HISS run on In4NAs3 (#156), P = 4.5 GPa finished: cell volume per atom = 23.1 A^3/atom
PBEsol+D3 run on AlIn2AsSb2 (#119) finished: cell volume per atom = 29.8 A^3/atom
optB88-vdW run on lanthanum mononitride (LaN) (#194) finished: cell volume per atom = 18.4 A^3/atom [experiment: LaN (Fm-3m): volume 18.50 Å³/atom (diffraction)]
LDA run on indium tin sulfide In2SnS (#122) finished: cell volume per atom = 30.1 A^3/atom
PET-MAD-S 1.6 (machine-learned potential) run on indium lead iodide In2PbI6 (#146) finished: cell volume per atom = 42.6 A^3/atom
GFN1-xTB (tight binding) run on Al2PAs (P-4m2), at 4 GPa finished: cell volume per atom = 20.4 A^3/atom
PET-OMAD-S (machine-learned potential) run on Mg4HgSeTe4 (Imm2) finished: cell volume per atom = 32.2 A^3/atom
SevenNet-0+D3(BJ) (machine-learned potential) run on M'-yttrium orthotantalate (#13) finished: cell volume per atom = 12.4 A^3/atom [experiment: volume 12.25 Å³/atom (diffraction)]
LDA run on ordered In0.5Al0.5As0.75Sb0.25 (#38) finished: cell volume per atom = 26.3 A^3/atom
PET-OMAD-S (machine-learned potential) run on tungsten zirconium carbide WZr3C4 (#38) finished: cell volume per atom = 15.1 A^3/atom
r²SCAN run on lithium cadmium nitride LiCdN (#160) finished: cell volume per atom = 14.5 A^3/atom
HSE06 run on platinum (Pt) (#139) finished: cell volume per atom = 15.3 A^3/atom [experiment: Pt (Fm-3m): volume 15.09 Å³/atom (diffraction)]
HSE06 run on Cu2Zn3O5 (R3m) finished: cell volume per atom = 11.7 A^3/atom
GGA-PBEsol run on intermetallic La4Ag3Zn (#123), P = 8 GPa finished: cell volume per atom = 23.3 A^3/atom
HSE06 run on K2PdO3 (C2/m) finished: cell volume per atom = 13.9 A^3/atom
PET-MAD-S 1.6 (machine-learned potential) run on digallium pentatelluride (Ga2Te5) (#87), (001)-plane biaxial strain: +1.2% finished: cell volume per atom = 33.1 A^3/atom
PET-OMat-S (machine-learned potential) run on Ta3Mo3Sb2 (R32) finished: cell volume per atom = 17.6 A^3/atom
GGA-PBEsol run on ordered Ge0.8Si0.2 (#160) finished: cell volume per atom = 22.2 A^3/atom
HSE06 run on titanium vanadium silicide TiVSi (#129), uniaxially strained by -1% along [100] finished: cell volume per atom = 14.2 A^3/atom
PET-MAD-S 1.6+D3(BJ) (machine-learned potential) run on RaMgPH (P3m1), +1% biaxial strain in the (0001) plane finished: cell volume per atom = 23.2 A^3/atom
LDA run on potassium sulfhydrate (KHS) (#160) finished: cell volume per atom = 20.7 A^3/atom
r²SCAN run on Hg7S4Se3 (R3m) finished: cell volume per atom = 27.5 A^3/atom
r2SCAN+SOC run on YScPdZn (Amm2) finished: cell volume per atom = 20.9 A^3/atom
rVV10 run on MoPt (Pmma) finished: cell volume per atom = 15.9 A^3/atom